{"compound": "MnFeB2", "space_group": "Pmc21, No. 26", "method": "MACE-MPA-0 (machine-learned potential)", "volume per atom [Å³ per atom]": 8}
{"compound": "Al4SbAs3", "space_group": "P-43m", "system": "-1.5% uniaxial strain along [001]", "method": "GFN1-xTB (tight binding)", "volume per atom [Å³ per atom]": 23}
{"compound": "A7 Sb", "system": "+1% (0001) biaxial strain", "method": "MACE-MPA-0 (machine-learned potential)", "volume per atom [Å³ per atom]": 33, "measured": "unstrained Sb (R-3m): volume 30.14 Å³/atom (diffraction)"}
{"compound": "MnCoNi2", "space_group": "Pmmm, No. 47", "system": "[001] axis strained uniaxially by -3%", "method": "CHGNet 0.3.0 (machine-learned potential)", "volume per atom [Å³ per atom]": 11}
{"compound": "Al2SnO5", "space_group": "Cmcm", "method": "rigid-ion Morse (force field)", "volume per atom [Å³ per atom]": 11}
{"compound": "Mn4AuZn3", "space_group": "P4/mmm, No. 123", "system": "[100] axis strained uniaxially by +0.5%", "method": "DFT (PBE)", "volume per atom [Å³ per atom]": 15}
{"compound": "10H-ZnS", "method": "r²SCAN+D3(BJ)-ATM", "volume per atom [Å³ per atom]": 19, "measured": "volume 19.76 Å³/atom (10-layer polytype, diffraction)"}
{"compound": "α-AlF3", "method": "PET-OMAD-S+D3(BJ) (machine-learned potential)", "volume per atom [Å³ per atom]": 11, "measured": "volume 10.90 Å³/atom (diffraction)"}